Calculated properties

Formula  Space group  System  Functional  Remark  Result  experimental value
iron aluminum silicide (Fe$_3$AlSi$_5$)  Cmm2  -  r2SCAN  -  net magnetic moment 0.0 μB/atom  -
lead zirconium technetium oxide (Pb$_2$ZrTcO$_6$)  P2$_1$/c  -  r2SCAN  -  density 8.67 g/cm³; energy above competing phases 24 meV/atom; cohesive energy 5.57 eV/atom  -
radium cadmium oxide (Ra$_2$CdO$_3$)  Pnma  (011) face  HSE06, as a correction to r2SCAN+rVV10  about 1.0 eV less on a face of like energy  ionisation energy by HSE06 4.49 eV; electron affinity by HSE06 at the most stable face 1.53 eV  -
Si2O3Cl2  I213  -  HSE06  -  complexity factor of the electrons in HSE06 1; electron mass in HSE06, in the lightest direction 0.53 mₑ; electron mass in HSE06, in the heaviest direction 0.53 mₑ; least vertical distance from the electrons' band to the next, near its edge, in HSE06 1.96 eV; assured complexity factor of the electrons in HSE06 1; assured density-of-states mass of the electrons in HSE06 0.52 mₑ  -
Mn-Ru-Ga compound MnRuGa$_2$  I4/mmm  -  r2SCAN  -  shear modulus 76 GPa; Young's modulus 197 GPa  -
vanadium tungsten gallium boride (VW$_2$Ga$_2$B$_4$)  Immm  neutral vacancy on the Ga sublattice, at the Ga-rich extreme  r2SCAN  -  formation energy -0.4 eV  -
Cd$_6$Zn(SH)S$_6$Cl  Pmn2$_1$  -  r2SCAN  -  calculated band gap 1.8 eV  -
Pt-Ag-Au compound Pt$_2$AgAu$_3$  Amm2  -  r2SCAN  -  bulk modulus 176 GPa  -
gallium tin iridium oxide (Ga$_{23}$Sn$_6$IrO$_{48}$)  P1  -  r2SCANh  -  calculated band gap 1.1 eV  -
HfZrO4  P212121  -  r2SCAN  -  calculated band gap 4.5 eV  -
bismuth selenochloride (BiSeCl)  Pnma  -  r2SCAN  -  formation energy -0.8 eV/atom  -
La$_{32}$CTe$_{23}$(103) slab  I$\bar{4}$  -  r2SCAN+rVV10  perhaps lowered by a distortion  surface energy 0.9 J/m2  -
Mg$_3$In$_2$AlP$_3$Se$_3$  Pmn2$_1$  -  r2SCAN+rVV10  -  hole mass in the heaviest direction 38.55 mₑ; holes' distance to the next band at their edge 0.56 eV; holes' least distance to the next band, among the states near their edge 0.09 eV; distance from the holes' edge to the other spin's 0.00 eV  -
calcium vanadium tungsten oxide (Ca$_2$VWO$_6$)  P2$_1$/c  (010) face  r2SCAN  -  adsorption energy of whole CH4 in r2SCAN -0.22 eV  -
gadolinium copper oxide (GdCuO$_2$)  R$\bar{3}$m  -  HSE06  -  calculated band gap 3.9 eV  -
4H-SrMnO3  P63/mmc  -  HSE06  -  calculated band gap 3.5 eV  SrMnO3 (4H hexagonal perovskite, P63/mmc): band gap = 2.5 eV (film, UV-Vis transmission)